DFT results

Task: estimate the AM05 result for cubic tungsten trisulfide (WS3) (No. 221).
Answer: C44 23.60 GPa, νH 0.314, longitudinal sound velocity vl (polycrystalline) 5.883 km/s, polycrystalline transverse sound velocity 3.066 km/s and elastic Debye temperature θD 349.6 K

Q: What does MACE-MPA-0 (machine-learned potential) give for MgCNi3 (Pm-3m)?
A: The average volume per atom is 11.1 Å³ per atom.

Task: estimate the GFN1-xTB (tight binding) result for trigonal PbGe15 (No. 156).
Answer: density of electronic states g(E) within roughly 0.4 eV on either side of the Fermi level 0.100 states/eV per atom, G_VRH 26.85 GPa, aggregate Young's modulus Y (VRH) 70.83 GPa, C11 101.6 GPa, C12 50.82 GPa and C13 42.00 GPa

Q: What does CHGNet 0.3.0 (machine-learned potential) give for trigonal CdZnTe2 (No. 156)?
A: The average volume per atom is 32.7 Å³ per atom.

Task: estimate the DFT-PBE result for tetragonal TiNbO4 (No. 115).
Answer: density of electronic states g(E) within roughly 0.2 eV on either side of the Fermi level 0.651 states/eV per atom, spin polarization near EF 89.27 % and maximum site-projected spin moment 0.434 μB

Task: estimate the MACE-MPA-0 (machine-learned potential) result for orthorhombic Na3In3P2 (No. 47).
Answer: average volume per atom 32.3 Å³ per atom

In the lab, unstrained MoP (P-6m2) shows a highest zone-centre phonon of 409 cm⁻¹ (single crystal, Raman at room temperature).
Q: What does SevenNet-l3i5 (machine-learned potential) give for hexagonal molybdenum phosphide (MoP) (No. 187) ((10-10)-plane biaxial strain: +2%, cell clamped out of plane) (remark: without LO-TO splitting)?
A: The highest Γ-point phonon frequency is 352 cm⁻¹.

Q: What does PET-OMat-S (machine-learned potential) give for orthorhombic MoRu3 (No. 44) (ε_[001] = -0.75%, uniaxial)?
A: The strain energy is 0.773 meV per atom and the uniaxial tensile stress (negative in compression) is -2.375 GPa.

Task: estimate the PET-OMat-S (machine-learned potential) result for cubic Cs2VPbCl6 (No. 225).
Answer: G_VRH 12.26 GPa, aggregate Young's modulus Y (VRH) 31.83 GPa, C11 56.61 GPa, C12 11.07 GPa and C44 7.89 GPa

Q: What does MS2 give for orthorhombic Pd2GeSi (No. 31)?
A: The density of electronic states g(E) within roughly 0.2 eV on either side of the Fermi level is 0.279 states/eV per atom.

Task: estimate the r2SCAN+D3(BJ) result for trigonal Zr2SSe3 (No. 164).
Answer: average volume per atom 24.9 Å³ per atom

Task: estimate the PET-MAD-S 1.6+D3(BJ) (machine-learned potential) result for tetragonal PbZnTe2 (No. 115).
Answer: ΔEf -0.33 eV/atom

Task: estimate the MACE-MPA-0 (machine-learned potential) result for PdNi2Si3 (P4mm) (+1% uniaxial strain along [100]).
Answer: average volume per atom 12.4 Å³ per atom

Task: estimate the DFT (r2SCAN) result for a two-dimensional crystal of PtPdSe2S2 (+0.5% uniaxial strain along the shortest lattice vector) (remark: doubtful).
Answer: EA 4.47 eV

Experiment gives CoPt (P4/mmm) a volume of 13.34 Å³/atom (diffraction).
Task: estimate the DFT (LDA) result for cubic CoPt (No. 221).
Answer: average volume per atom 12.8 Å³ per atom

Task: estimate the DFT-PBEsol result for monoclinic CdZn3O4 (No. 8) (biaxial ε∥ = -2%, (100) plane).
Answer: strain energy 5.803 meV per atom and direction-averaged in-plane stress σip (positive for tension) -3.487 GPa

Task: estimate the DFT-PBEsol result for tetragonal lead zirconate (PbZrO3) (No. 99).
Answer: harmonic average of the effective mass of holes over crystal directions 0.564 m_e

Task: estimate the LAK result for Ga6AlSb7 (Imm2) (at 6 GPa).
Answer: harmonic average of the effective mass of holes over crystal directions 0.120 m_e

Q: What does PET-OMat-S (machine-learned potential) give for tetragonal ZrLi (No. 129)?
A: The average volume per atom is 21.7 Å³ per atom.

In the lab, CdS (F-43m) shows a = 5.82 Å (zincblende, 300 K) and a density of 4.82 g/cm³ (cubic).
Task: estimate the DFT-PBEsol result for zinc-blende CdS (F-43m).
Answer: lattice parameter a 5.826 angstrom, density 4.854 g/cm3 and average nearest-neighbor distance ⟨dNN⟩ 2.523 angstrom

Task: estimate the DFT (LDA) result for rhombohedral Sc2CN (No. 166) (remark: without LO-TO splitting).
Answer: highest Γ-point phonon frequency 627 cm⁻¹

Task: estimate the DFT (LDA) result for monoclinic NaAgIn2S4 (No. 12) (remark: doubtful: it includes the strain energy of another functional's geometry).
Answer: ΔEf -0.69 eV/atom

Q: What does DFT-PBEsol give for trigonal Y2MnSe4 (No. 156) (under 1.5 GPa pressure)?
A: The magnetic moment is 0.71 μB/atom.

Task: estimate the DFT-PBEsol result for tetragonal Fe6CoNi5 (No. 123) (biaxial ε∥ = +2%, (001) plane).
Answer: lattice parameter a 3.574 angstrom, length of lattice vector c 10.28 angstrom, density 8.694 g/cm3, average nearest-neighbor distance ⟨dNN⟩ 2.472 angstrom, minimum first-shell coordination distance d_min of Fe 2.463 angstrom and distance from Fe to its farthest first-shell neighbor 2.527 angstrom

Measurements on HfSiO4 (I41/amd) at ambient pressure find a volume of 10.73 Å³/atom (diffraction).
Q: What does PET-OMat-S (machine-learned potential) give for tetragonal hafnium silicate (HfSiO4) (No. 113) (under 2.5 GPa pressure)?
A: The average volume per atom is 10.2 Å³ per atom.

Q: What does GFN1-xTB (tight binding) give for monoclinic InGaAlP3 (No. 8) (ε_[010] = +1%, uniaxial)?
A: The strain energy is 0.623 meV per atom and the uniaxial tensile stress (negative in compression) is 0.896 GPa.

Q: What does r2SCAN+rVV10 give for GeSiC2 (P-6m2)?
A: The ΔEf is 0.52 eV/atom.

Q: What does vdW-DF-C09 give for 3R-MoSSe?
A: The average volume per atom is 18.6 Å³ per atom.

Q: What does DFT-PBEsol give for hexagonal SiSn (No. 186) (P63mc configuration 2 prior to optimization)?
A: The ΔEf is 0.15 eV/atom.

Task: estimate the DFT-PBEsol result for hexagonal MnMoCN (No. 187) (+3.38% shear deformation between [0001] and [1-100]).
Answer: calculated bandgap 0.00 eV

Task: estimate the MACE-MPA-0+D3(BJ) (machine-learned potential) result for HfZr3O8 (Pm) (remark: without LO-TO splitting).
Answer: highest Γ-point phonon frequency 676 cm⁻¹

Experimentally, unstrained BaTiO3 (tetragonal perovskite, P4mm) has a = 3.994, c = 4.038 Å (298 K).
Q: What does DFT (r2SCAN) give for tetragonal perovskite barium titanate (biaxial ε∥ = -0.8%, (110) plane) (remark: doubtful)?
A: The length of lattice vector c is 4.050 angstrom, the minimum first-shell coordination distance d_min of O is 1.856 angstrom and the distance from O to its farthest first-shell neighbor is 2.194 angstrom.